| formula | space group | case | measured | theory | remark | result |
|---|---|---|---|---|---|---|
| chalcopyrite copper indium telluride | - | r2SCAN+rVV10 optimized structure | band gap = 1.06 eV | G0W0 from r2SCAN | - | calculated VBM–CBM gap 0.97 eV |
| 4H-gallium selenide | - | holes | - | r2SCAN + SOC | - | thermopower S with 1e+19 carriers/cm³ at 300 K 241 μV K⁻¹ |
| MnAsF2 | P2_1/m | - | - | r2SCAN+U+rVV10 | - | distance to the convex hull 210 meV atom⁻¹; volumetric mass density 3.86 g/cm³ |
| OsBi$_3$O$_7$ | No. 4 | - | - | r2SCAN meta-GGA | - | osmium electric field gradient (V$_{zz}$) -6.44 ×10²¹ V/m²; asymmetry parameter of the electric field gradient at Os 0.25; magnitude of e²qQ/h at the Os site 134 MHz; max. NQR freq. (Os) 67.6 MHz |
| R-3m Ba2NF(0001) on R3m Sb2TeSe2(0001) | - | - | - | r2SCAN+rVV10 with HSE06 band edges | this method missed its lab check | valence band offset ΔE$_v$ (positive if lower in Sb$_2$TeSe$_2$) 0.30 eV |
| IrInO$_4$ | No. 14 | - | - | r2SCAN meta-GGA | - | magnitude of e²qQ/h at the Ir site 610 MHz; max. NQR freq. (Ir) 333 MHz |
| Al$_5$IrSr | No. 123 | 193Ir Mössbauer spectrum | - | r2SCAN meta-GGA | - | quadrupolar splitting for Ir 0.34 mm/s; iridium electric field gradient (V$_{zz}$) 2.23 ×10²¹ V/m²; asymmetry parameter of the electric field gradient at Ir 0.00 |
| L-Mg$_2$NF | - | S$_{\mathrm{F}}$ defect, at the allowed chemical potentials that minimize its formation energy | - | r2SCAN with HSE06 band edges | further charges may be stable | defect formation energy with E$_F$ halfway between the VBM and CBM 2.78 eV |
| Sr7Zr(BO3)6 | R-3 | Nb on Zr's site | - | r2SCAN with HSE06 band edges | - | ZPL energy for hole capture by the 0 charge state 3.54 eV; lattice relaxation energy for hole capture by the 0 charge state 1.23 eV; mean phonon energy ħω for hole capture at q = 0 84 meV; lower bound on the electron–phonon coupling strength (Huang–Rhys S) for hole capture at defect charge 0 14.6; classical NMP hole-capture barrier (initial charge state 0) 1.08 eV; vertical emission energy for radiative hole capture by the 0 state 2.31 eV |
| CdBeGe$_2$P$_4$ | No. 82 | - | - | r2SCAN + SOC | - | intrinsic c-axis thermopower at 600 K -8 μV K⁻¹ |
| AlCoLa$_2$O$_6$ | No. 148 | holes | - | HSE06 + SOC | - | thermopower S with 1e+18 carriers/cm³ at 300 K 792 μV K⁻¹; thermopower S with 1e+19 carriers/cm³ at 300 K 593 μV K⁻¹; thermopower S with 1e+20 carriers/cm³ at 300 K 396 μV K⁻¹; thermopower S with 1e+21 carriers/cm³ at 300 K 203 μV K⁻¹ |
| FeY | No. 166 | - | - | r2SCAN + SOC | - | magnetocrystalline anisotropy coefficient 0.21 MJ/m³; magnetocrystalline energy 0.060 meV per magnetic atom; magnetic anisotropy field H$_K$ 1.3 T; magnetic hardness parameter κ 1.30; theoretical limit of the magnetic energy product (BH)_max 30 kJ/m³ |
| GaAuTe$_2$ | No. 33 | - | - | r2SCAN+rVV10 | - | gold electric field gradient (V$_{zz}$) -7.13 ×10²¹ V/m²; asymmetry parameter of the electric field gradient at Au 0.63; magnitude of e²qQ/h at the Au site 94.2 MHz; max. NQR freq. (Au) 50.1 MHz |
| Al$_2$Ho$_3$ | No. 136 | - | - | r2SCAN meta-GGA | - | aluminum electric field gradient (V$_{zz}$) 1.38 ×10²¹ V/m²; asymmetry parameter of the electric field gradient at Al 0.63; magnitude of e²qQ/h at the Al site 4.89 MHz; max. NQR freq. (Al) 1.38 MHz |
| rhombohedral barium titanate | No. 160 | Co$_{\mathrm{Ti}}$ defect | - | r2SCAN with HSE06 band edges | - | charge-state transition level (0/−1) referenced to the VBM 1.40 eV; charge-state transition level (0/−1) under the CBM 2.57 eV; charge-state transition level (−1/−2) referenced to the VBM 2.08 eV; charge-state transition level (−1/−2) under the CBM 1.88 eV; charge-state transition level (−2/−3) referenced to the VBM 3.48 eV; charge-state transition level (−2/−3) under the CBM 0.48 eV |
| C15 Co$_2$Sc | - | - | - | r2SCAN meta-GGA | - | upper limit of the phonon spectrum 321 cm-1 |